Crystal; Space group; Case; Theory; Remark; Result; experiment
Sn3Si5; R3m, #160; at 4 GPa; r2SCAN+rVV10+SOC; -; cell volume per atom 23.9 Å^3/atom; -
1T-hafnium diselenide; -; -; rev-vdW-DF2; -; cell volume per atom 24.9 Å^3/atom; -
Ca3Al4Sn2; P-62m, #189; -; DFT-PBEsol; without LO-TO splitting; highest-frequency Γ mode without LO–TO splitting 264 cm⁻¹; -
silicon disulfide; Ibam, #72; at 6 GPa; r2SCAN+D3(BJ); without LO-TO splitting; highest-frequency Γ mode without LO–TO splitting 652 cm⁻¹; SiS2 (bulk chain structure of edge-sharing tetrahedra, Ibam) at ambient pressure: highest zone-centre phonon 630 cm⁻¹ (Raman)
Ga2TeS; P-3m1, #164; +2.25% shear strain between [1-100] and [0001]; HSE06+D3; -; "calculated lowest direct bandgap 1.511 eV; strain energy 0.124 meV per atom; shear stress σs 0.161 GPa"; -
Hf5Ga2C3; R-3m; at 4 GPa; PET-OMAD-S (machine-learned potential); -; cell volume per atom 14.8 Å^3/atom; -
L12 Ni3Mn; -; -; DFT-HSE06; without LO-TO splitting; highest-frequency Γ mode without LO–TO splitting 290 cm⁻¹; -
TiV2SiC4; P3m1, #156; -; DFT-PBEsol; -; "elastic constant C33 311.7 GPa; elastic constant C44 50.80 GPa; Poisson's ratio (Voigt–Reuss–Hill average) 0.348; vL (polycrystal) 8.431 km s⁻¹; S-wave velocity of the polycrystalline material 4.070 km s⁻¹; Debye temperature (elastic) 606.0 K"; -
BaCuIn3; Pm-3m, #221; -; SOGGA; -; "density of states within about 0.2 eV of the Fermi energy 0.664 states/eV per atom; polycrystalline shear modulus in the Voigt-Reuss-Hill approximation 10.62 GPa; Hill Young's modulus EH 29.59 GPa; elastic constant C11 82.79 GPa; elastic constant C12 27.90 GPa; elastic constant C44 4.91 GPa"; -
TiHfSSe3; P3m1, #156; -; r2SCAN+rVV10; without LO-TO splitting; highest-frequency Γ mode without LO–TO splitting 323 cm⁻¹; -
BaSrCu2; P4/mmm; -; DFT-r2SCAN; -; cell volume per atom 28.2 Å^3/atom; -
Zr3S2Se4; P-3m1, #164; -2% biaxial strain in the (0001) plane; rVV10+SOC; without LO-TO splitting; highest-frequency Γ mode without LO–TO splitting 321 cm⁻¹; -